DFT results

Calculations on SnSi3C4 (Amm2) (-1.6% strain applied along the [100] axis) with PBEsol yield a cell parameter a of 3.148 angstrom, a cell length b of 6.415 angstrom, a lattice parameter c of 9.130 angstrom, a crystal density of 4.521 g/cm^3, an avg. NN distance r_NN of 1.909 angstrom and a minimum first-shell coordination distance d_min of Sn of 2.067 angstrom.
Calculations on TiO2(B) (under biaxial strain of +1.6% in the (001) plane) with PBEsol yield a cell parameter a of 12.36 angstrom, a cell length b of 3.793 angstrom, a lattice parameter c of 6.470 angstrom, a crystal density of 3.663 g/cm^3, an avg. NN distance r_NN of 1.862 angstrom and a minimum first-shell coordination distance d_min of Ti of 1.765 angstrom. In the lab, TiO2 (C2/m) shows a = 12.179, b = 3.741, c = 6.525 Å (powder, diffraction, on the paper's own axes). In the lab, unstrained TiO2 (TiO2(B), monoclinic, C2/m) shows a density of 3.73 g/cm³.
With PBEsol, we obtain for Cu2ZrP2 (P-3m1) a cell parameter a of 3.781 angstrom, a lattice parameter c of 6.096 angstrom, a crystal density of 6.166 g/cm^3, an avg. NN distance r_NN of 2.356 angstrom, a minimum first-shell coordination distance d_min of Zr of 2.667 angstrom and a distance from zirconium to the furthest atom in its first coordination sphere of 2.667 angstrom.
Calculations on GeCSi6 (Pm) (-4.5% biaxial strain in the (001) plane) with PBE yield a cell parameter a of 5.826 angstrom, a cell length b of 3.498 angstrom, a lattice parameter c of 6.658 angstrom, a crystal density of 3.098 g/cm^3, an avg. NN distance r_NN of 2.125 angstrom and a minimum first-shell coordination distance d_min of Ge of 2.073 angstrom.
With LDA, we obtain for Sr3ZrHfTiO9 (Amm2) (under 10 GPa pressure) a cell parameter a of 3.941 angstrom, a cell length b of 5.574 angstrom, a lattice parameter c of 16.82 angstrom, a crystal density of 6.510 g/cm^3, an avg. NN distance r_NN of 2.072 angstrom and a minimum first-shell coordination distance d_min of Zr of 1.987 angstrom.
With r2SCAN, we obtain for LiPdGa2 (Fm-3m) (under 10 GPa pressure) a cell parameter a of 5.942 angstrom, a crystal density of 8.004 g/cm^3, an avg. NN distance r_NN of 2.573 angstrom, a minimum first-shell coordination distance d_min of Pd of 2.573 angstrom, a distance from palladium to the furthest atom in its first coordination sphere of 2.573 angstrom and a relative change in volume ΔV/V_0 of -7.938 %. In experiments on LiPdGa2 (Fm-3m) at ambient pressure, a = 6.055 Å (diffraction).
With PBEsol, we obtain for CaCuSnO4 (I4mm) (under 6 GPa pressure) a cell parameter a of 3.731 angstrom, a lattice parameter c of 11.24 angstrom, a crystal density of 6.077 g/cm^3, an avg. NN distance r_NN of 2.024 angstrom, a minimum first-shell coordination distance d_min of O of 1.872 angstrom and a distance from oxygen to the furthest atom in its first coordination sphere of 2.272 angstrom.
Calculations on GeSi2O6 (C2) (+0.5% biaxial strain in the (100) plane) with PBE yield a cell parameter a of 8.780 angstrom, a cell length b of 5.025 angstrom, a lattice parameter c of 5.614 angstrom, a crystal density of 3.014 g/cm^3, an avg. NN distance r_NN of 1.656 angstrom and a minimum first-shell coordination distance d_min of O of 1.638 angstrom.
Calculations on GaAlP2 (P3m1) with r2SCAN yield a cell parameter a of 3.865 angstrom, a lattice parameter c of 18.93 angstrom, a crystal density of 3.227 g/cm^3 and an avg. NN distance r_NN of 2.365 angstrom.
Calculations on InGa2ScN4 (P3m1) with PBEsol yield a cell parameter a of 3.343 angstrom, a lattice parameter c of 10.81 angstrom, a crystal density of 5.635 g/cm^3, an avg. NN distance r_NN of 1.999 angstrom, a minimum first-shell coordination distance d_min of Ga of 1.937 angstrom and a distance from gallium to the furthest atom in its first coordination sphere of 2.017 angstrom.
With r2SCAN, we obtain for Al8As7Sb (Pm) (+1.2% strain applied along the [010] axis) a cell parameter a of 9.642 angstrom, a cell length b of 4.097 angstrom, a lattice parameter c of 9.644 angstrom, a crystal density of 3.762 g/cm^3, an avg. NN distance r_NN of 2.470 angstrom and a minimum first-shell coordination distance d_min of Sb of 2.603 angstrom.
Calculations on Al (Fm-3m) (at 16 GPa) with PBEsol yield a cell parameter a of 3.829 angstrom, a crystal density of 3.193 g/cm^3, an avg. NN distance r_NN of 2.707 angstrom, a minimum first-shell coordination distance d_min of Al of 2.707 angstrom, a distance from aluminum to the furthest atom in its first coordination sphere of 2.707 angstrom and a relative change in volume ΔV/V_0 of -13.14 %. When Al (Fm-3m) at ambient pressure is measured, a = 4.04 Å. When Al (fcc, Fm-3m) at ambient pressure is measured, the density is 2.698 g/cm³ (298 K).
Calculations on In2B2P3As (Pmm2) with PBEsol yield a cell parameter a of 3.565 angstrom, a cell length b of 7.259 angstrom, a lattice parameter c of 5.599 angstrom, a crystal density of 4.802 g/cm^3, an avg. NN distance r_NN of 2.172 angstrom and a minimum first-shell coordination distance d_min of In of 2.478 angstrom.
With PBE, we obtain for YScGe (I4/mmm) a cell parameter a of 4.252 angstrom, a lattice parameter c of 15.51 angstrom, a crystal density of 4.889 g/cm^3 and an avg. NN distance r_NN of 2.953 angstrom.
With PBEsol, we obtain for HfZr4V2N7 (Cm) a cell parameter a of 10.37 angstrom, a cell length b of 3.128 angstrom, a lattice parameter c of 9.419 angstrom, a crystal density of 8.124 g/cm^3, an avg. NN distance r_NN of 2.147 angstrom and a β (conventional cell) of 96.11 degrees.
Calculations on SnSi2CGe2 (I-4m2) with r2SCAN yield a cell parameter a of 3.727 angstrom, a lattice parameter c of 16.48 angstrom, a crystal density of 4.819 g/cm^3 and an avg. NN distance r_NN of 2.255 angstrom.
With rev-vdW-DF2, we obtain for SnMoSe4 (P-6m2) (-3% biaxial strain in the (0001) plane) a cell parameter a of 3.416 angstrom, a lattice parameter c of 13.42 angstrom, a crystal density of 6.495 g/cm^3, an avg. NN distance r_NN of 2.665 angstrom, a minimum first-shell coordination distance d_min of Sn of 2.766 angstrom and a distance from tin to the furthest atom in its first coordination sphere of 2.766 angstrom.
With PBEsol, we obtain for K2NiF4-type Ca2GeO4 (under 10 GPa pressure) a cell parameter a of 3.657 angstrom, a lattice parameter c of 11.47 angstrom, a crystal density of 4.692 g/cm^3, an avg. NN distance r_NN of 1.944 angstrom, a minimum first-shell coordination distance d_min of O of 1.829 angstrom and a distance from oxygen to the furthest atom in its first coordination sphere of 1.880 angstrom. When Ca2GeO4 (K2NiF4 type, I4/mmm) at ambient pressure is measured, a = 3.7, c = 11.88 Å (298 K, X-ray powder diffraction) and the density is 4.42 g/cm³ (298 K, X-ray density, X-ray powder diffraction).
Calculations on K2BiSbF12 (Cmmm) with PBEsol yield a cell parameter a of 7.487 angstrom, a lattice parameter c of 9.877 angstrom, a crystal density of 3.749 g/cm^3 and an avg. NN distance r_NN of 2.042 angstrom.
Calculations on RbAu3Se2 (P-3m1) with PBE yield a cell parameter a of 6.284 angstrom, a lattice parameter c of 5.636 angstrom, a crystal density of 7.189 g/cm^3 and an avg. NN distance r_NN of 2.695 angstrom. When it is measured, a = 6.112, c = 5.224 Å (diffraction).
Calculations on zinc-blende InAs with PBE yield a cell parameter a of 6.190 angstrom, a crystal density of 5.314 g/cm^3, an avg. NN distance r_NN of 2.680 angstrom, a minimum first-shell coordination distance d_min of As of 2.680 angstrom and a distance from arsenic to the furthest atom in its first coordination sphere of 2.680 angstrom. In experiments on it, a = 6.06 Å (300 K) and the density is 5.68 g/cm³ (300 K).
With PBE, we obtain for CaMgB8 (Pmn2_1) (under biaxial strain of -1% in the (001) plane) a cell parameter a of 4.348 angstrom, a cell length b of 5.360 angstrom, a lattice parameter c of 7.963 angstrom, a crystal density of 2.699 g/cm^3, an avg. NN distance r_NN of 1.867 angstrom and a minimum first-shell coordination distance d_min of B of 1.670 angstrom.
Calculations on delafossite CuTaN2 with r2SCAN yield a cell parameter a of 3.143 angstrom, a lattice parameter c of 17.43 angstrom, a crystal density of 9.105 g/cm^3, an avg. NN distance r_NN of 1.912 angstrom, a minimum first-shell coordination distance d_min of Ta of 2.099 angstrom and a distance from tantalum to the furthest atom in its first coordination sphere of 2.099 angstrom. As measured, it has a = 3.136, c = 17.438 Å (293 K, diffraction).
With PBEsol, we obtain for LaSO (Cmce) (-0.75% uniaxial strain along [100]) a cell parameter a of 13.06 angstrom, a cell length b of 5.881 angstrom, a lattice parameter c of 5.876 angstrom, a crystal density of 5.503 g/cm^3, an avg. NN distance r_NN of 2.281 angstrom and a minimum first-shell coordination distance d_min of La of 2.367 angstrom. As measured, LaSO (Cmce) has a = 13.215, b = 5.943, c = 5.938 Å (diffraction, on the paper's own axes).